Computed values

[r²SCANh] bismuth pyrotitanate (Bi2Ti2O7) (Cc, no. 9): atomic volume = 13 Å³/atom
[DFT-r2SCAN] Ca4LaBiTa2O12 (R3, no. 146), (0001) face (remark: may be polar): E_surf = 1.1 J m⁻²
[r²SCAN+rVV10] Sr2PrY2As4Br (P63/mmc, no. 194) (remark: 4f levels left out): theoretical energy band gap = 0.1 eV
[DFT-PBEsol] α-PbO2-type germania (Pbcn, no. 60), (001) face: E_surf = 1.4 J m⁻²
[DFT-r2SCAN] CsRbZnPb (Pnma, no. 62), (100) face: E_vac − E_VBM = 1.6 eV
[r²SCAN+rVV10] Hg3TaW2S6 (Pmc21): atomic volume = 21 Å³/atom
[r²SCAN+U] Rb3MoO4 (P21/c, no. 14) (remark: the magnetic order is undecided): maximum magnetic moment on an individual atom = 0.40 μ_B, saturation magnetisation μ_0M_s = 0.07 T, energy advantage of parallel spin alignment over the best alternative arrangement = 0.0 meV per magnetic atom
[DFT-r2SCAN] C40 niobium digermanide: atomic volume = 16 Å³/atom
[r²SCAN, with a whole hole] carbon tetrafluoride (CF4) (I-43m, no. 217), element: C, hole: whole: C K-edge E0 (first inflection, FCH) = 296.6 eV, C K-edge first-peak energy with a full core hole = 296.9 eV, full-core-hole (FCH) C 1s photoabsorption cross section at the lowest-energy peak = 40.773 Mb, position of the carbon K-edge absorption maximum in the full core-hole (FCH) approximation = 296.9 eV
[r²SCAN+rVV10] Ag2MgSnS4 (I-4, no. 82): theoretical energy band gap = 1.2 eV
[the Bethe-Salpeter equation (on r²SCAN's bands)] Rb2KAg3P2 (R-3m, no. 166): BSE binding energy of the lowest singlet exciton = 0.156 eV, f_osc (first bright exciton, optimal polarization) = 1.4 per nm³, total oscillator strength f_tot of the first bright exciton = 0.93 per nm³, splitting between the lowest singlet and the first non-dark singlet = 0.000 meV, energy offset ΔE of the lowest optically bright exciton from the lowest singlet state = 0.000 meV
[DFT-r2SCAN] Ti2Tc2C3 (C2/m, no. 12): atomic volume = 11 Å³/atom
[r²SCAN+U] Y2Cu3O6 (C2/m, no. 12): E_form = -2.1 eV/atom
[DFT-r2SCAN] NaCaDyZn3O6 (P212121, no. 19): E_form = -2.3 eV/atom
[r²SCAN+rVV10] LiSi2As3 (Cmc21, no. 36), temperature: 300: lattice thermal conductivity along the c axis at room temperature (BTE, r2SCAN) = 15.39 W m⁻¹ K⁻¹
[r²SCANh, of the electrons alone, at long wavelengths] ordered In0.4Al0.6As (C2, no. 5): double refraction = 0.025, optical refractive index = 2.997
[Ziman's formula (on r²SCAN's electron-phonon coupling, with PBEsol's spin-orbit correction)] ScZr4Os5 (R-3m), spin-orbit: if heavy: d ln ρe-ph/dT at room temperature (r2SCAN, SOC-corrected where applicable) = 0.367 % per K
[DFT-r2SCAN] tungsten(VI) oxide (WO3) (P212121, no. 19) (remark: without LO-TO splitting): top zone-centre optical mode = 1076 cm^-1
[Boltzmann equation in PET-MAD, on a structure that the potential relaxed and DFT didn't] Mg2ZnSb6 (I4122, no. 98), temperature: 300: average phonon thermal conductivity at room temperature from Boltzmann transport with an ML potential = 1.88 W m⁻¹ K⁻¹, lattice thermal conductivity along the most conductive direction at room temperature from the Boltzmann transport equation with a machine-learned potential = 2.21 W m⁻¹ K⁻¹, smallest eigenvalue of κ_lat (ML potential, phonon BTE, T = 300 K) = 1.72 W m⁻¹ K⁻¹, ratio of largest to smallest principal lattice thermal conductivity at room temperature from the phonon Boltzmann equation with a machine-learnt potential = 1.29, directionally averaged lattice thermal conductivity κL of the isotopically pure crystal at room temperature from the phonon BTE with an ML potential = 1.90 W m⁻¹ K⁻¹, phonon ⟨Γ/ω⟩ at room temperature (MLIP, BTE) = 1.89 %
[DFT-r2SCAN] LaTaO4 (P21/c): atomic volume = 13 Å³/atom [observed: LaTaO4 (Cmc21): volume 13.63 Å³/atom (diffraction)]
[Boltzmann equation in PET-MAD, on a structure that the potential relaxed and DFT didn't] MgTiTeO6 (P42nm, no. 102), temperature: 300: average phonon thermal conductivity at room temperature from Boltzmann transport with an ML potential = 13.39 W m⁻¹ K⁻¹, lattice thermal conductivity along the most conductive direction at room temperature from the Boltzmann transport equation with a machine-learned potential = 13.56 W m⁻¹ K⁻¹, smallest eigenvalue of κ_lat (ML potential, phonon BTE, T = 300 K) = 13.31 W m⁻¹ K⁻¹, ratio of largest to smallest principal lattice thermal conductivity at room temperature from the phonon Boltzmann equation with a machine-learnt potential = 1.02, directionally averaged lattice thermal conductivity κL of the isotopically pure crystal at room temperature from the phonon BTE with an ML potential = 13.60 W m⁻¹ K⁻¹, phonon ⟨Γ/ω⟩ at room temperature (MLIP, BTE) = 1.36 %
[r²SCAN+rVV10, from the optical spectrum] SrHf3S6 (C2/m): conduction-electron plasma energy = 3.63 eV
[DFT-r2SCAN] Cs2Ga2TaO5(AsO4) (P21/m, no. 11): atomic volume = 16 Å³/atom
[DFT-r2SCAN] ZrTaN (P4/nmm, no. 129): bulk modulus K = 225 GPa
[r²SCAN+rVV10] ZnBe3Te4 (P-43m, no. 215): atomic volume = 24 Å³/atom
[DFT-HSE06] Re6RuOs (P-6m2): atomic volume = 14 Å³/atom
[DFT-r2SCAN] IrPd4ZnGe (P4/mmm): calculated density = 11.71 g/cm^3, decomposition energy ΔEd (compound minus competing phases) = 242 meV atom⁻¹, cohesive energy (E_coh) = 4.30 eV/atom, density of states at the Fermi level = 0.69 per eV per atom
[G0W0 with spin-orbit coupling] SrMgBeAl2N4 (P2/m, no. 10): theoretical energy band gap = 4.5 eV
[linear response in r²SCAN] InMoSe2 (P63/mmc, no. 194), spin-orbit: if heavy: λep (r2SCAN, with any SOC correction) = 1.25
[DFT-r2SCAN] MnCu4Sn (F-43m, no. 216): E_form = 0.0 eV/atom
[r²SCAN+rVV10] Ba2Bi6O8Se3 (P-4m2), (112) surface: E_surf = 0.6 J m⁻²
[r²SCAN's bands fitted to HSE06's (with spin-orbit coupling)] In2GeS (I-42d, no. 122), temperature: 900, bands: hse06, carriers: holes, doping: 19: HSE06+SOC band gap of the bands used = 0.60 eV